Calculated properties

NaCuP in P63/mmc, no spin
functional: r²SCAN
modulus of rigidity (G): 25 GPa
Young's modulus: 65 GPa

orthorhombic NdTi3Sb4 in Fmmm, #69
functional: PBE
modulus of rigidity (G): 59 GPa
Young's modulus: 141 GPa

monoclinic iron(III) phosphate in C2/c, #15
functional: r2SCAN+U
modulus of rigidity (G): 31 GPa
Young's modulus: 74 GPa

GdScAl2 in P4/mmm
functional: r²SCAN
modulus of rigidity (G): 40 GPa
Young's modulus: 100 GPa

trigonal Th2NH3 in P-3m1, #164
functional: r²SCAN
modulus of rigidity (G): 61 GPa
Young's modulus: 161 GPa

KAg3Se2 in C2/m
functional: r2SCAN+rVV10
modulus of rigidity (G): 13 GPa
Young's modulus: 36 GPa

Heusler Ru2ZrSn
functional: PBE
modulus of rigidity (G): 102 GPa
Young's modulus: 260 GPa

tetragonal ScBeSi2 in P4/nmm, #129
functional: PBE
modulus of rigidity (G): 79 GPa
Young's modulus: 187 GPa

tetragonal Be5P4N10 in P-4, #81
functional: PBE
modulus of rigidity (G): 165.8 GPa
Young's modulus: 393 GPa

cubic KNa2Sb in Fm-3m, #225
functional: r²SCAN
modulus of rigidity (G): 15.2 GPa
Young's modulus: 36.8 GPa

hexagonal TaCrGe in P-62m, #189
functional: r²SCAN
modulus of rigidity (G): 93 GPa
Young's modulus: 233 GPa

tetragonal Tl2V2Cl5F in P4/mmm, #123
functional: r2SCAN+U
modulus of rigidity (G): 23 GPa
Young's modulus: 60 GPa

tetragonal NaBa2Ta3O10 in I-4m2, #119
functional: r2SCAN+rVV10
modulus of rigidity (G): 50.3 GPa
Young's modulus: 130 GPa

B1 lead(II) telluride
functional: r2SCAN+rVV10
modulus of rigidity (G): 28 GPa
Young's modulus: 69 GPa
observed: shear modulus = 23.1 GPa, Young's modulus = 56.9 GPa

tetragonal MoGeSi in I4mm, #107
functional: r²SCAN
modulus of rigidity (G): 172.9 GPa
Young's modulus: 401 GPa

Ta2B in I4/mcm
functional: r²SCAN
modulus of rigidity (G): 193.4 GPa
Young's modulus: 465 GPa

orthorhombic SrCuScS3 in Cmcm, #63
functional: r2SCAN+rVV10
modulus of rigidity (G): 38 GPa
Young's modulus: 97 GPa

rhombohedral AlU3O6(OH)6 in R-3, #148
functional: r2SCAN+U
modulus of rigidity (G): 41.4 GPa
Young's modulus: 92 GPa

EuRe2B6 in Immm
functional: r²SCAN
modulus of rigidity (G): 157 GPa
Young's modulus: 392 GPa

orthorhombic CsTl2VO4 in Imm2, #44
functional: r2SCAN+rVV10
modulus of rigidity (G): 8 GPa
Young's modulus: 22 GPa

tetragonal ScBeSi in I41md, #109
functional: r²SCAN
modulus of rigidity (G): 85 GPa
Young's modulus: 200 GPa

cubic Ce3PbB in Pm-3m, #221
functional: r²SCAN
modulus of rigidity (G): 34.1 GPa
Young's modulus: 71 GPa

monoclinic Zn3Be2O5 in P21, #4
functional: PBE
modulus of rigidity (G): 71 GPa
Young's modulus: 185 GPa

tetragonal YbMnB4 in P4/mmm, #123
functional: r²SCAN
modulus of rigidity (G): 114.7 GPa
Young's modulus: 279 GPa